Ca2Ti3O8 (C2/m)
functional: r2SCAN meta-GGA
depth of the self-trapped electron's level: 1.41 eV
electron self-trapping energy: 0.53 eV
depth of the level of an electron self-trapped on Ti: 1.41 eV

ordered Ga0.5Al0.5O (R-3m)
functional: HSE06 hybrid DFT
bulk modulus in HSE06: 179 GPa
shear modulus in HSE06: 134 GPa
Young's modulus in HSE06: 321 GPa

Pd3Pb (Pm-3m), compare: elements
functional: DFT (PBEsol)
volume in PBEsol: 16.45 Å³ per atom
formation energy in PBEsol: -0.304 eV per atom
observed: volume = 16.16 Å³/atom (diffraction), formation enthalpy = -118 kJ/mol, or -0.307 eV per atom (give or take 0.032, by direct synthesis calorimetry)

(11-20)-oriented Ru7B3 surface (P63mc)
functional: DFT (PBEsol)
surface energy: 2.96 J/m²

fergusonite LaNbO4
functional: r2SCAN meta-GGA
shear modulus: 39 GPa
Young's modulus: 103 GPa

TlYW2O8 (C2/c)
functional: DD-r2SCANH with spin-orbit coupling
calculated band gap: 4.81 eV

(110)-oriented Hf5IrSb2 surface (I4/mcm)
functional: r2SCAN meta-GGA
surface energy: 1.33 J/m²

Sn3Sb4 (R-3m)
functional: r2SCAN+rVV10
density: 6.85 g/cm³
energy above competing phases: 19 meV/atom
cohesive energy: 3.08 eV/atom
states at Fermi level: 0.33 per eV per atom

Mg3(BO3)2 (Pnnm), neutral O vacancy, O-rich
functional: r2SCAN meta-GGA
defect formation energy: 6.95 eV

CdI2-type SiS2 (P-3m1), hydrogen in an interstitial position (H_i)
functional: the study of a defect (r2SCAN+rVV10, against HSE06's band edges)
defect's formation energy in mid-gap, under the growth that favours it: 0.97 eV

MnCoAl2 (P4/mmm)
functional: r2SCAN meta-GGA
root-mean-square Fermi velocity: 5.74 10⁵ m/s
plasma frequency along a: 4.14 eV
plasma frequency along b: 4.14 eV
plasma frequency along c: 5.82 eV

LiCu3TiSe4 (P-43m)
functional: r2SCAN+rVV10
net moment: 0.00 μB per atom

La8Ga24Al4C (C2/m), nonmagnetic calculation
functional: r2SCAN meta-GGA
volume: 20.2 Å³ per atom

Hf4N3 (R3m), (10-11) surface
functional: r2SCAN meta-GGA
remark: on the first side of (10−11), next to Hf
barrier to splitting adsorbed N2 in r2SCAN: 0.51 eV
energy of N2's fragments side by side in r2SCAN: -6.76 eV

Sc2Se3 (Fddd), interstitial H
functional: the study of a defect (r2SCAN, against HSE06's band edges)
defect's formation energy in mid-gap, under the growth that favours it: 1.41 eV

α-La2W2O9
functional: r2SCAN meta-GGA
density: 7.47 g/cm³
energy above competing phases: -24 meV/atom
cohesive energy: 6.83 eV/atom